DFT results

[PBE] SSe₅Sn₂Ta, 2D slab: work function Φ = 5.62 eV
[PBE] Al₂Li₃(0001) slab (R3̄m), 4.7 Å thick: work function Φ = 2.78 eV
[r²SCAN+rVV10] tungsten telluride (WTe₂) (Pmn2₁), 2D slab, number of layers: 1 (remark: doubtful): work function Φ = 4.48 eV; vs experiment: WTe2 (Pmn21): work function 4.9 eV ((001) face, laser ARPES)
[PBEsol] CaSi₂Zr(010) slab (Amm2), 10.2 Å thick: work function Φ = 3.63 eV
[PBE+D3(BJ)] Ga2AlAsSb2 (Imm2), (100) surface, 6.4 Å film (remark: doubtful): work function Φ = 4.72 eV
[PBEsol] AuBiCuSn(112̄0) slab (P3m1), 4.4 Å thick (remark: doubtful): work function Φ = 4.35 eV
[PBEsol] MnP-type nickel monosilicide(001) slab (Pnma), 14.0 Å thick: work function Φ = 4.53 eV; vs experiment: NiSi (Pnma): work function 4.84 eV (approximate value)
[r2SCAN] titanium monosilicide (TiSi), film with its surfaces parallel to the (010) planes, ~7 Å thick: work function Φ = 3.96 eV